HSE06 run on HgZn₂S₂Te (space group Imm2, No. 44) finished: computed band gap = 1.0 eV
GGA-PBEsol run on Ni₂PtMnW₂ (space group P4mm, No. 99) (remark: not the ground state) finished: S-wave velocity of the polycrystalline material = 2.487 km/s, Θ_D (elastic) = 352.5 K
GGA-PBEsol run on Ni₂Sr₃O₅ (space group Immm, No. 71) finished: computed band gap = 0.0 eV
GGA-PBEsol run on Ti3Co4Al (space group P4/mmm) finished: cell volume per atom = 12 Å³ per atom
r²SCAN run on Y4CuSeS2 (space group P2/m) finished: cell volume per atom = 22 Å³ per atom
r²SCAN run on FeY₈Sb₃Te₄ (space group R3̄m, No. 166) finished: D_calc = 5.857 g/cm³, nearest-neighbor distance averaged over all atoms = 2.943 Å, a-axis length = 8.634 Å, lattice parameter c = 21.64 Å, average nearest-neighbor distance at the 6-coordinate Fe site = 2.744 Å
r²SCAN run on Zn₄TeSSe₂ (space group Cm, No. 8), under uniaxial strain of +1.2% in the [010] direction finished: cell volume per atom = 23 Å³ per atom
BEEF-vdW run on NbZnNO (space group P4/nmm) finished: cell volume per atom = 11 Å³ per atom
r²SCAN run on C₁₂H₃₀I₄N₂ (space group C2/m, No. 12) (remark: doubtful) finished: hole conductivity effective mass (directional harmonic mean) = 2.906 m₀
r²SCAN run on Ta3N5 (space group Cmcm), -3% uniaxial strain along [001] finished: a-axis length = 3.918 Å, unit-cell edge length b = 10.33 Å, lattice parameter c = 10.00 Å, D_calc = 10.06 g/cm³, nearest-neighbor distance averaged over all atoms = 1.998 Å, shortest N–neighbor distance in the first coordination shell = 1.948 Å [measured: Ta3N5 (Cmcm): a = 3.886, b = 10.212, c = 10.262 Å (diffraction, on the paper's own axes); unstrained Ta3N5 (Cmcm): density 9.85 g/cm³]
MS-PBEl run on SrSe4 (space group C2/c) finished: CBM effective mass = 0.30 m₀
GGA-PBEsol run on LiNbO3-type ZnGeO₃, at 1.5 gigapascals finished: cell volume per atom = 10 Å³ per atom
GGA-PBEsol run on PtSTe (space group F4̄3m, No. 216) finished: bulk modulus K = 46 GPa
HSE12s run on GaAs₅ (space group Cc, No. 9), at 8 gigapascals finished: computed band gap = 0.0 eV
AM05 run on Li2AlGaSSe3 (space group P1) finished: computed band gap = 2.8 eV
r²SCAN run on Nb₂LiKS₆ (space group R3, No. 146) finished: CBM effective mass = 1.24 m₀
HSE06+D3(BJ) run on C₉H₉ClN₂O₂ (space group P1̄, No. 2) (remark: doubtful) finished: CBM effective mass = 2.98 m₀
PBEsol+D3(BJ) run on SO₂ (space group Aea2, No. 41), at 1.5 gigapascals finished: hole conductivity effective mass (directional harmonic mean) = 1.726 m₀
TPSS run on NbHf₂B₄ (space group Immm, No. 71) finished: computed band gap = 0.0 eV
GGA-PBEsol run on NiSc₃ (space group Cmcm, No. 63), (001) biaxial strain, ε_∥ = -4.5%, ε_⊥ = 0 finished: computed band gap = 0.0 eV
HSE06 run on NbFe2Al (space group P4/mmm) finished: formation energy from the elements = 0.2 eV per atom
rVV10 run on C₈H₈I₄ (space group P2₁/c, No. 14), +3% [010] uniaxial strain, lateral dimensions fixed finished: hole conductivity effective mass (directional harmonic mean) = 1.374 m₀, energy difference ΔE with respect to the unstrained lattice = 0.845 meV atom⁻¹, longitudinal stress in uniaxial tension (+) or compression (−) = 0.582 GPa
AM05 run on Al₄CuNi₂ (space group R3̄m, No. 166) finished: cell volume per atom = 15 Å³ per atom
HSE06 run on Hf3ZrSb2As2 (space group P-3m1), +3% biaxial strain in the (10-10) plane finished: computed band gap = 0.0 eV
PET-OMat-S (machine-learned potential) run on HgBe7S6Se2 (space group P3m1) finished: bulk modulus K = 79 GPa
HISS run on hexagonal NiMnSi, at 1.5 gigapascals finished: DOS within ~0.2 eV of E_F = 0.235 states/eV per atom, spin polarization near E_F = -6.36 %, maximum local spin moment = 4.155 μB
r²SCAN run on Ir₃RuO₈ (space group Immm, No. 71), ε_biax = -3% in the (100) plane finished: longest Ir–neighbour distance in the first coordination sphere = 1.993 Å, out-of-plane strain normal to (100) = 1.916 %
rev-vdW-DF2 run on Sb₂SeTe₂ (space group R3m, No. 160) (remark: doubtful: the gap is so narrow that the bands may be crossed or inverted) finished: computed band gap = 0.1 eV [measured: Sb2SeTe2 (alloy, R-3m): band gap 0.38 eV (4.2 K, infrared transmission)]
r²SCAN run on In₃Ni₂ (space group P3̄m1, No. 164) finished: DOS within ~0.2 eV of E_F = 0.315 states/eV per atom
r2SCAN-L run on NiIrGe₂Si₂ (space group R3̄m, No. 166) finished: computed band gap = 0.0 eV
GGA-PBEsol run on NbHfPb₂O₆ (space group Fm3̄m, No. 225) (remark: without LO-TO splitting) finished: maximum zone-center phonon frequency (no LO-TO splitting) = 796 cm^-1
BEEF-vdW run on Ni₂SrO₃ (space group Cmmm, No. 65) (remark: doubtful) finished: net magnetization = 0.1 μB/atom